Crystal; Symmetry; System; observed; Theory; Mean atomic volume [Å³/atom]
ordered Cs0.5Rb0.5GeCl3; Pm; -; -; PBE; 36
ZrSi2; Fddd; +1.5% biaxial strain in the (001) plane; unstrained ZrSi2 (Cmcm): volume = 16.71 Å³/atom (diffraction); PET-OMAD-S (machine-learned potential); 17
ordered TaW0.5Mo0.5Se4; Imm2; -; -; rev-vdW-DF2; 21
TaO2F; P42/mmc; -0.8% biaxial strain in the (100) plane; -; LDA; 14
ordered Sn0.5Si0.5O2; C2221; -; -; SevenNet-0 (machine-learned potential); 18
ZrNiSi2; Pmn21; +0.8% biaxial strain in the (001) plane; -; LDA; 14
ordered Mg0.5Zn0.5Se; Cm; -1.6% biaxial strain in the (100) plane; -; PET-MAD-S 1.6 (machine-learned potential); 24
InGa5As5Sb; P3m1; +2.4% biaxial strain in the (0001) plane; -; r2SCAN; 26
face-centered cubic iridium; -; -; volume = 14.15 Å³/atom (diffraction); LAK; 15
C15 TaV2; Fd-3m; -4.5% biaxial strain in the (001) plane; unstrained TaV2 (Fd-3m): volume = 15.29 Å³/atom (diffraction); SevenNet-0 (machine-learned potential); 15
InN; F-43m; -4.5% biaxial strain in the (001) plane; unstrained InN (P63mc): volume = 15.39 Å³/atom (diffraction); r2SCAN; 15
scandium tantalate; P21/c; -3.6% biaxial strain in the (001) plane; -; PET-OMat-S (machine-learned potential); 12
Mg2HfGeO6; R3; at 4 GPa; -; PET-OMAD-S (machine-learned potential); 10
quartz (silica); P3121; -1.2% biaxial strain in the (0001) plane; unstrained SiO2 (P3221): volume = 12.57 Å³/atom (diffraction); Tersoff (force field); 14
hafnium germanate; Cmmm; -; HfGeO4 (I41/a): volume = 10.34 Å³/atom (diffraction); MACE-MPA-0 (machine-learned potential); 11
Co3NiSi4; R3; at 3 GPa; -; CHGNet 0.3.0 (machine-learned potential); 11